Task: estimate the LDA result for Zr$_{12}$MnCoTe$_{4}$ (zirconium manganese cobalt telluride) (P-62m) ((0001) biaxial strain, ε = +2%).
Answer: volume 21 Å³ per atom

Task: estimate the MACE-MPA-0 (machine-learned potential) result for the La-Ag-Pb compound La$_{5}$AgPb$_{3}$ (P6$_{3}$/mcm) ((10-10) biaxial strain, ε = +1.6%).
Answer: volume 33 Å³ per atom

Q: What does PET-OMAD-S (machine-learned potential) give for Cd$_{6}$SSe$_{2}$Te$_{3}$ (Cm)?
A: The volume is 30 Å³ per atom.

In experiments on AgAl (R-3m), the volume is 17.18 Å³/atom (diffraction).
Q: What does r2SCAN give for the Ag-Al compound AgAl (Cmmm)?
A: The volume is 17 Å³ per atom.

Task: estimate the optB88-vdW result for ordered W$_{0.5}$Mo$_{0.5}$Se$_{2}$ (Pm).
Answer: volume 22 Å³ per atom

Experimentally, Li2ZrF6 (P-31m) has a volume of 11.12 Å³/atom (diffraction).
Q: What does SevenNet-l3i5+D3(BJ) (machine-learned potential) give for Li2ZrF6 (P-31m)?
A: The volume is 11 Å³ per atom.

Q: What does PBEsol give for Sr2SO5 (C2/m)?
A: The volume is 15 Å³ per atom.

Task: estimate the revPBE+U result for NaLaZr$_{2}$O$_{6}$ (sodium lanthanum zirconium oxide) (P4/mmm) (at a pressure of 12 GPa).
Answer: volume 13 Å³ per atom

Q: What does MACE-MPA-0 (machine-learned potential) give for TiF (Fm-3m) (at 10 GPa)?
A: The volume is 10 Å³ per atom.

In experiments on unstrained ZnSe (F-43m), the volume is 22.55 Å³/atom (diffraction).
Q: What does Stillinger-Weber (force field) give for cubic ZnSe ((001) biaxial strain, ε = -1.5%)?
A: The volume is 22 Å³ per atom.

Q: What does PBE give for Hf$_{2}$Ti$_{2}$VN$_{5}$ (hafnium titanium vanadium nitride) (R-3m)?
A: The volume is 10 Å³ per atom.

Task: estimate the PBE result for YAlSe$_{3}$ (yttrium aluminum selenide) (R3c).
Answer: volume 25 Å³ per atom